rhombohedral Pb1 S1 Sn1 Te1 (#160) by PET-OMat-S (machine-learned potential) -> lowest optical phonon at the zone centre (negative if imaginary) 28.70 cm⁻¹
monoclinic ordered GaSb$_{0.8}$As$_{0.2}$ (#8) by DFT-PBEsol -> volume 27.4 Å³/atom
orthorhombic Mo1 Se4 Ta1 (#59), 2D form, 1 layer by DFT (LDA) -> density of states within about 0.2 eV of the Fermi level 0.613 states/eV per atom
HfO2 (P42/nmc), (100) surface, 5.3 Å film by revPBE -> electron affinity 1.56 eV; vs experiment: HfO2 (phase not stated): electron affinity = 2.7 eV
monoclinic ordered MoS$_{0.5}$Se$_{1.5}$ (#10), 2D form, 1 layer by r2SCAN+D3(BJ) -> calculated band gap 1.62 eV
S1 Se1 Sn1, 2D form by WC (remark: doubtful) -> electron affinity 5.17 eV
trigonal Ge3 Pb1 Si2 (#156), As at the Ge position (next to 1 Pb and 3 Si), under +0.75% of biaxial strain in the (0001) plane ({111} on the underlying cubic axes), 1 in 12 by rVV10 -> density of states within about 0.4 eV of the Fermi level 0.272 states/eV per atom
cubic Th3 Y1 (#221) by r2SCAN+D3(BJ) (remark: doubtful) -> mean Fermi velocity 3.709 10⁵ m/s
monoclinic ordered Ge$_{0.125}$Si$_{0.875}$ (#6), Ga at the Ge position, 1 in 4 by DFT (LDA) -> calculated gap between filled and empty levels 0.000 eV
Fe, (110) film, about 11 Å thick by DFT-PBEsol (remark: doubtful) -> density of states within about 0.2 eV of the Fermi level 1.837 states/eV per atom
L12 Ni$_3$Fe (1 1 1) surface, 8.1 Å film by PW91 -> work function 5.11 eV
wurtzite BN (11$\bar{2}$0) surface, 10.2 Å film by HSE06@PBE -> calculated smallest direct gap 5.812 eV; vs experiment: BN (hexagonal (layered), P63/mmc): smallest direct gap = 6.42 eV (film, 300 K, photocurrent excitation spectroscopy)